Computed values

Formula, Space group, Case, Method, Remark, Result, measured
Mg2 Se1 Te1, "I4̄2d, tetragonal", (100)-plane biaxial strain: -0.75%, PET-OMat-S (machine-learned potential), -, mean lattice thermal conductivity at 300 K 8.620 W/(m K); lattice thermal conductivity across the c axis at 300 K 8.835 W/(m K); lattice thermal conductivity along the c axis at 300 K 8.191 W/(m K); mean lattice thermal conductivity at 300 K with a single isotope of each element 8.917 W/(m K), -
In4 Lu1 S8 Sc1, "C2/m, monoclinic", (010)-plane biaxial strain: -2%, optB88-vdW, -, density of states within about 0.4 eV of the Fermi level 0.389 states/eV per atom, -
Al1 In1 Mg1 S2 Se2, "C2, monoclinic", -, optB88-vdW, doubtful: it includes the strain energy of another functional's geometry, energy of mixing from MgInAlSe4 and MgInAlS4 in the I-4 structure 2.749 meV/atom, -
Ti1 Zr4, "I4/m, tetragonal", -, PET-OMat-S (machine-learned potential), without LO-TO splitting, highest zone-center phonon 172 cm⁻¹, -
Ga5PSb4, R3m, -, DFT-r2SCAN, -, density of states within about 0.2 eV of the Fermi level 0.033 states/eV per atom, -
Pb4 S1 Se1 Te2, "P3m1, trigonal", at the lattice parameters of Hg₄SSeTe₂, DFT-PBEsol, -, calculated band gap 0.00 eV, -
YV2Sn2, I4/mmm, on the lattice of YV2Ge2, DFT-r2SCAN, -, density of states within about 0.2 eV of the Fermi level 0.421 states/eV per atom, -
HfSeS, P-3m1, 2 + 2 superlattice, r2SCAN+D3(BJ), -, volume 23.6 Å³ per atom, -
Fr1 Lu1 Se2, "R3̄m, rhombohedral", -, DFT-r2SCAN, -, lattice constant a 4.176 Å; lattice constant c 25.49 Å; density 7.194 g/cm³; mean distance to the nearest neighbour 3.046 Å, -
antiperovskite La₃AlC, -, -, SevenNet-l3i5 (machine-learned potential), -, volume 28.2 Å³ per atom, -
Al4 Ge1 O10 Si1, "Amm2, orthorhombic", -, rigid-ion Morse (force field), doubtful: it relaxed to a cell whose proportions differ from the given one's by over 8%; without LO-TO splitting, highest zone-center phonon 971 cm⁻¹, -
Pt3 Si2 Zr1, "P6/mmm, hexagonal", at the lattice parameters of ZrCo₃Si₂, DFT-HSE06, -, lowest optical phonon at the zone centre (negative if imaginary) -82.14 cm⁻¹, -
Ge2 Si1 Sn1, "Pmn2₁, orthorhombic", -, PET-OMat-S (machine-learned potential), -, highest zone-centre vibration of the computed cell 365.7 cm⁻¹; energy of mixing from SnGe and SiGe in the Pmna structure 36.54 meV/atom, -
Bi1 Mg1 Tl1, "F4̄3m, cubic", -, DFT-r2SCAN, -, formation energy -0.13 eV per atom, -
Al3 N4 Sc1, "P3m1, trigonal", (0001)-plane biaxial strain: -0.5%, DFT-r2SCAN, -, lowest optical phonon at the zone centre (negative if imaginary) 116.9 cm⁻¹; mean lattice thermal conductivity at 300 K 98.87 W/(m K); lattice thermal conductivity across the c axis at 300 K 126.7 W/(m K); lattice thermal conductivity along the c axis at 300 K 43.23 W/(m K); mean lattice thermal conductivity at 300 K with a single isotope of each element 98.95 W/(m K), -
Zr6PtAg, Pm-3, -, EAM (force field), -, lowest optical phonon at the zone centre (negative if imaginary) 52.48 cm⁻¹, -
La4 Se3 Sn1, "I4/mmm, tetragonal", uniaxial [100] strain of -0.8%, MACE-MPA-0 (machine-learned potential), -, "energy relative to the unstrained cell 0.857 meV/atom; uniaxial stress, positive in tension -1.148 GPa", -
Hf1 Zn3, "Pm3̄m, cubic", -, revTPSS, -, volume 15.1 Å³ per atom, -
α-TiAu, -, -, PET-OMat-S (machine-learned potential), -, volume 17.1 Å³ per atom, TiAu (Pm-3m): volume 17.23 Å³/atom (diffraction)
Cd2BiSbO6, R-3, -, DFT-PBEsol, -, static dielectric constant 26.3, -
Ag1 Cu5, "P4/mmm, tetragonal", -, DFT-HSE06, without LO-TO splitting, highest zone-center phonon 226 cm⁻¹, -
Ir1 W7, "Pm3̄, cubic", -, DFT-HSE06, doubtful: it includes the strain energy of another functional's geometry, formation energy 0.07 eV per atom, -
Fr1 Lu1 O2, "P6₃/mmc, hexagonal", -, DFT-PBEsol, -, hole mass (harmonic mean over directions) 0.783 m_e; shear modulus (Hill average) 46.47 GPa; Young's modulus (Hill average) 119.3 GPa; elastic constant C11 204.3 GPa; elastic constant C12 59.25 GPa, -
Rh3 V1, "Pm3̄m, cubic", -, SG4, -, density of states within about 0.4 eV of the Fermi level 0.729 states/eV per atom; highest zone-centre vibration of the computed cell 292.7 cm⁻¹, -